Calculated properties

When AuLi2AsTe4 [P-42m] (-2.4% biaxial strain in the (110) plane) is calculated with PBEsol, the strain along the (110) plane normal is 3.138 %.
When ScInN2 [R-3m] (-1% biaxial strain in the (0001) plane) is calculated with MACE-MPA-0 (machine-learned potential), the volume is 12 Å^3/atom.
When Pt2Si3 [P6_3/mmc] (+2% uniaxial strain along [1-100]) is calculated with PBE, the average DOS within approximately ±0.2 eV of the Fermi level is 0.306 states/eV per atom, the strain energy is 1.418 meV atom⁻¹ and the uniaxial tensile stress (negative in compression) is 1.601 GPa.
We ran HSE06@PBE on MgCdZn2O4 [Amm2] (-1.2% biaxial strain in the (001) plane) and found that its theoretical bandgap energy is 2.2 eV.
We ran PBE on Al2AsP [P3m1] (-1.5% biaxial strain in the (10-10) plane) (remark: without LO-TO splitting) and found that its maximum zone-center phonon frequency (no LO-TO splitting) is 418 cm-1.
We ran vdW-DF-cx on Sc2Ge2O5 [P-3m1] (remark: doubtful: it includes the strain energy of another functional's geometry) and found that its formation energy per atom is -2.4 eV per atom.
When a sheet of GST-124 (+1% uniaxial strain in its plane, at right angles to a shortest lattice vector) is calculated with HSE06@PBE (remark: doubtful), the E_vac − E_VBM is 4.7 eV.
We ran PBE on Li7AgO4 [P-43m] (remark: without LO-TO splitting) and found that its maximum zone-center phonon frequency (no LO-TO splitting) is 612 cm-1.
When naquite (iron monosilicide) (+1.6% uniaxial strain along [111], other dimensions held) is calculated with PBEsol, the mean nearest-neighbour distance is 2.270 Å, the minimum distance from Fe to its nearest neighbors is 2.264 Å and the longest Fe–X distance (X = first-shell neighbor) is 2.741 Å.
When wurtzite ZnTe [P63mc] is calculated with HSEsol, the theoretical bandgap energy is 1.9 eV. In the lab, ZnTe (P63mc) shows a band gap of 2.3 eV (nanostructure, micro-photoluminescence of single nanowires at room temperature).
We ran PBE+D3(BJ) on rock salt copper monoiodide (remark: doubtful) and found that its average DOS within approximately ±0.2 eV of the Fermi level is 0.268 states/eV per atom.
When RbYOS [Pmm2] is calculated with PBEsol, the unit-cell parameter a is 3.726 Å, the length of lattice vector b is 4.335 Å, the c-axis length is 6.845 Å, the mass density is 3.341 g/cc and the mean nearest-neighbour distance is 2.432 Å.
When TaWCP [P3m1] is calculated with PBE, the mass density is 10.47 g/cc, the mean nearest-neighbour distance is 2.186 Å, the unit-cell parameter a is 3.463 Å, the c-axis length is 6.229 Å and the P-site bond length averaged over the 4 nearest neighbours is 2.493 Å.
We ran PET-MAD-S 1.6 (machine-learned potential) on Hf3TiO8 [I-42m] (-2.4% uniaxial strain along [110]) and found that its strain energy is 1.258 meV atom⁻¹ and its uniaxial tensile stress (negative in compression) is -1.659 GPa.
When Pb2HfTiO6 [P4/mmm] is calculated with PBEsol, the theoretical minimum direct band gap is 2.248 eV.
When a sheet of hafnium(IV) selenide is calculated with PBE+D3(BJ), the CBM effective mass is 0.31 m_0.
When TlGaSeTe [Fmmm] is calculated with r2SCAN (remark: doubtful: it includes the strain energy of another functional's geometry), the formation energy per atom is -0.5 eV per atom.
When Ni3Fe [R-3m] (-1% uniaxial strain along [11-20]) is calculated with PBEsol, the average DOS within approximately ±0.2 eV of the Fermi level is 1.220 states/eV per atom, the average electron speed at the Fermi level is 2.691 10⁵ m/s, the spin polarisation of the electronic states near the Fermi level is -62.67 %, the maximum atom-resolved spin moment is 2.352 Bohr magnetons, the strain energy is 0.913 meV atom⁻¹ and the uniaxial tensile stress (negative in compression) is -2.749 GPa. Experimentally, unstrained Ni3Fe (Cu3Au type, Pm-3m) has an ordered moment of 2.99 μB (for Fe, ordered state).
When HfTa3Si4 [Pmm2] is calculated with MACE-MPA-0 (machine-learned potential), the volume is 16 Å^3/atom.
When Si5CGe4 [R3m] (+1% biaxial strain in the (0001) plane) is calculated with SevenNet-0 (machine-learned potential), the strain energy is 1.091 meV atom⁻¹ and the average in-plane normal stress (+ tensile, − compressive) is 0.884 GPa.
When fcc elemental rhodium is calculated with PBE, the average DOS within approximately ±0.2 eV of the Fermi level is 1.279 states/eV per atom and the average electron speed at the Fermi level is 6.205 10⁵ m/s.
When SrAl2TiO6 [P4/mmm] (on the lattice of SrAl2ZrO6) is calculated with r2SCAN+rVV10, the theoretical minimum direct band gap is 1.009 eV.
When TaNbP2 [Imm2] (+1% uniaxial strain along [100], other dimensions held) is calculated with MACE-MPA-0 (machine-learned potential), the strain energy is 1.823 meV atom⁻¹ and the uniaxial tensile stress (negative in compression) is 3.717 GPa.
When platinum dialuminide [I4/mmm] (-3% biaxial strain in the (001) plane, other dimensions held) is calculated with r2SCAN, the theoretical bandgap energy is 0.0 eV. As measured, unstrained PtAl2 (Fm-3m) has a band gap of 0 eV (a metal, no gap).
We ran PBE on GaAl3P2Sb2 [P-4m2] and found that its lowest optical phonon frequency at Γ (imaginary shown as negative) is 50.09 cm-1.
When TiTaC2 [P4/mmm] is calculated with SevenNet-0 (machine-learned potential), the shear modulus (VRH average) is 133.0 GPa, the Hill-averaged Young's modulus is 344.5 GPa, the C11 is 459.0 GPa, the C12 is 264.4 GPa, the C13 is 125.0 GPa and the C33 is 578.4 GPa.
We ran optB88-vdW on defect chalcopyrite HgAl2Se4 [I-4] (at 2 GPa) and found that its volume is 25 Å^3/atom. In experiments on HgAl2Se4 (I-4) at ambient pressure, the volume is 24.99 Å³/atom (diffraction).
We ran PBE+U on Rb4Cu3CoF12 [Amm2] and found that its volume is 14 Å^3/atom.
We ran PBE on a sheet of GaSbSe2Te (remark: doubtful) and found that its E_vac − E_VBM is 5.3 eV.
We ran PBEsol on BST 50/50 [P4mm] and found that its mass density is 5.628 g/cc, its mean nearest-neighbour distance is 2.086 Å, its unit-cell parameter a is 5.568 Å, its c-axis length is 3.966 Å and its Ba-site bond length averaged over the 8 nearest neighbours is 2.782 Å.
We ran PBEsol on SrNbO3 [P4/mbm] (+0.8% uniaxial strain along [001]) and found that its average DOS within approximately ±0.2 eV of the Fermi level is 0.249 states/eV per atom.
When Hf3TaSi8 [C222] is calculated with MS2, the average DOS within approximately ±0.4 eV of the Fermi level is 0.234 states/eV per atom.